Computed values

crystal	symmetry	case	theory	remark	result	measured
SrTiN2	#129	(1 0 0) surface plane, 13.5 Å film	HSE12+SOC	-	calculated Eg^dir 2.810 eV	bulk SrTiN2 (P4/nmm): band gap = 1.63 eV (polycrystal, optical absorption edge)
hafnon (HfSiO4)	-	(1 1 0) surface plane, 7.0 Å film	vdW-DF-C09	doubtful: it includes the strain energy of another functional's geometry	surface energy σ 1.75 J/m^2	-
BaRhGe3	I4mm	(100) surface, 4.5 Å film	HSE06 hybrid DFT	-	E_vac − EF 3.46 eV	-
Ba2SrIn2As2P2	#8	-	DFT (PBEsol)	-	alloy formation enthalpy from the C2/m parent compounds Ba2SrIn2As4 and Ba2SrIn2P4 4.085 meV per atom	-
Mg6PtIn2	#157	zinc-on-platinum substitution (Zn_Pt), 1 in 6	r2SCAN meta-GGA	-	cell length a 8.037 Å; unit-cell parameter c 3.407 Å; mean distance between the dopant and its 11 nearest neighbours 2.910 Å; relative change in mean atomic volume 0.348 %	-
HgZn2S2Te	#44	(1 0 0) surface plane, 4.0 Å film	HSE06 hybrid DFT	-	calculated Eg^dir 2.970 eV	-
L12 TiAl3	#221	-	r2SCAN meta-GGA	-	density of states within about 0.4 eV of the Fermi energy 0.525 states/eV per atom	-
Y6Al2N	#225	(1 1 1) surface plane, 21.9 Å film	SCAN+rVV10	-	E_vac − EF 3.64 eV	-
ordered Sc0.375Ga0.125Al0.5N	#8	-	r2SCAN+D3(BJ)-ATM	-	calculated widest band gap in the vicinity of the Fermi level 3.582 eV; calculated E_LUMO − E_HOMO 3.582 eV	-
Hf2IrCo2	#127	(1 0 0) surface plane, 9.9 Å film	PET-OMat-S (machine-learned potential)	-	surface energy σ 2.01 J/m^2	-
ordered In0.75Ga0.25P0.25As0.75	#156	(11-20) surface plane, 8.4 Å film	HSE06 hybrid DFT	-	ionization potential 5.59 eV	-
Ba6AgN	#148	neutral carbon interstitial defect (C_i), 32-atom cell, from the pure elements	HSE06 hybrid DFT	doubtful: it includes the strain energy of another functional's geometry	energy of formation -0.05 eV	-
Sr2IrN2	#139	-	r2SCAN+SOC	-	formation energy -0.72 eV/atom	-
BaMn3As3	#176	(0001) surface plane, 10.2 Å film	DFT (PBEsol)	-	E_vac − EF 3.98 eV	-
Cd2Zn5S7	#160	neutral vacant cadmium site (Va_Cd) (site 1 of 2), 42-atom cell	optPBE-vdW	doubtful: the moment doesn't fit the electron count, so bands are partly filled on this k-mesh	calculated widest band gap in the vicinity of the Fermi level 1.379 eV; calculated E_LUMO − E_HOMO 0.000 eV	-
YNiAl4Ge2	#166	-	r2SCAN meta-GGA	-	average volume per atom 18.4 Å³/atom	-
Ti2Ir3Rh3	#187	tantalum-on-titanium substitution (Ta_Ti) (site 2 of 2), 1 in 6	r2SCAN+rVV10	-	density of states within about 0.4 eV of the Fermi energy 0.724 states/eV per atom	-
ScCoPtGa	#216	(1 1 0) surface plane, 4.3 Å film	r2SCAN meta-GGA	-	total magnetic moment per atom 0.16 μ_B/atom	-
ZnTe	#136	(1 0 0) surface plane, 18.5 Å film	DFT (PBEsol)	-	electron affinity (EA) 3.69 eV	ZnTe (cubic, F-43m): electron affinity = 3.5 eV
Zr3TiN	#12	-	r2SCAN meta-GGA	-	average nearest-neighbor distance around Ti (CN = 2) 2.064 Å	-
LaIr2B2C	I4/mmm	-	rev-vdW-DF2	doubtful: it includes the strain energy of another functional's geometry	formation energy -0.60 eV/atom	-
CaNiCN	-	(100) film, about 9 Å thick (on the ordered crystal's own axes)	DFT (PBEsol)	-	density of states within about 0.2 eV of the Fermi energy 0.448 states/eV per atom	-
TiPt2Al	P4/mmm	neutral Al vacancy, 32-atom cell, from the pure elements	r2SCAN+SOC	doubtful: it includes the strain energy of another functional's geometry	energy of formation 1.15 eV	-
ordered Hf1.5Ti0.5VSi2Ge	#25	-	TM	doubtful: the cell isn't fully relaxed	density of states within about 0.4 eV of the Fermi energy 0.681 states/eV per atom; alloy formation enthalpy from the Cmmm parent compounds Ti2VSi2Ge and Hf2VSi2Ge 8.820 meV per atom	-